| Crystal | Symmetry | System | observed | Functional | Remark | Bulk modulus K [GPa] |
|---|---|---|---|---|---|---|
| galena (lead sulphide) | Fm-3m | initially in the B1 phase | bulk modulus = 52.8 GPa | DFT-PBEsol | - | 60 |
| H3MnRb | Pm-3m | - | - | DFT-PBEsol | - | 45 |
| Ag (elemental silver) | - | - | bulk modulus = 101 GPa | DFT-PBE | - | 91 |
| wurtzite CdS | P63mc | - | bulk modulus = 62.7 GPa (greenockite, single crystal, 298 K, adiabatic) | DFT-r2SCAN | - | 61 |
| CuRh | Pm-3m | - | - | PET-OMat-S (machine-learned potential) | - | 173 |
| PbBr2 (lead dibromide) | P3m1 | - | - | r2SCAN+rVV10 | - | 16 |
| Si | Ia-3 | - | bulk modulus = 117 GPa (Si-III (bc8), pressure derivative fixed at 5, compression) | DFT-PBE | - | 84 |
| Al2AsSb | P3m1 | - | - | PET-MAD-S 1.6 (machine-learned potential) | - | 59 |
| Cd2AsI | P3m1 | - | - | r2SCAN+rVV10 | - | 29 |
| NiPtRu2 | C2/m | - | - | PET-OMat-S (machine-learned potential) | - | 261 |
| NiRuSi2Ti2 | P2_1/m | - | - | PET-OMat-S (machine-learned potential) | - | 175 |
| Mn2Fe3 | Fmmm | - | Mn2Fe3 (alloy, Fm-3m): bulk modulus = 123 GPa (293 K, ultrasonic pulse-echo overlap) | PET-OMat-S (machine-learned potential) | - | 151 |
| O6PbSrTi2 | Pmm2 | - | - | MACE-MPA-0 (machine-learned potential) | - | 56 |
| Be2BiI | P3m1 | - | - | PBE+D3(BJ) | - | 23 |
| Ag2GaAlTe4 | I-4 | - | - | PET-OMat-S (machine-learned potential) | - | 41 |
| SrAl2TiO6 | P4/mmm | - | - | CHGNet 0.3.0 (machine-learned potential) | - | 205 |
| cubic titanium trialuminide | - | - | TiAl3 (tI8, I4/mmm): bulk modulus = 105.6 GPa (polycrystal, average of single-crystal constants) | MACE-MPA-0 (machine-learned potential) | - | 115 |
| Li2HgSiTe4 | I-42m | - | - | MACE-MPA-0+D3(BJ) (machine-learned potential) | - | 30 |
| Au2CuPt3Sn6 | P-3m1 | - | - | PET-OMat-S (machine-learned potential) | - | 91 |
| PtS2 (platinum(IV) sulfide) | P-3m1 | - | - | vdW-DF-cx | - | 57 |
| Mo (molybdenum) | - | - | bulk modulus = 272.5 GPa (298 K, isothermal) | DFT-PBE | - | 261 |
| AlN2Y | P3m1 | - | - | DFT-PBEsol | - | 138 |
| AuPdTa6 | Pm-3 | - | - | EAM (force field) | - | 177 |
| Al4Ni3Pt | Pm | - | - | SevenNet-l3i5 (machine-learned potential) | - | 164 |
| Fe (elemental iron) | Fm-3m | - | Fe (bcc, Im-3m): bulk modulus = 160 GPa | DFT-PBE | doubtful | 287 |
| CaGeS2 | R-3m | - | - | SevenNet-0 (machine-learned potential) | - | 64 |
| Cu3Au-type MnZn3 | - | - | - | SevenNet-l3i5 (machine-learned potential) | not the ground state | 101 |
| Al2NP | P-4m2 | - | - | DFT (LDA) | - | 129 |
| BaSnO3 (barium tin oxide) | Cmmm | in the unit cell of PbSnO3 | unstrained BaSnO3 (cubic, Pm-3m): bulk modulus = 145.87 GPa (ceramic, 298 K, about 95% dense, derived from measured E and G) | DFT-PBE | - | 148 |
| Al8SrZr | C2/m | - | - | PET-OMat-S (machine-learned potential) | - | 64 |
| O5TiW | Pmn2_1 | - | - | PET-OMat-S (machine-learned potential) | - | 158 |
| AsBaNbO6 | P312 | - | - | DFT-PBE | - | 93 |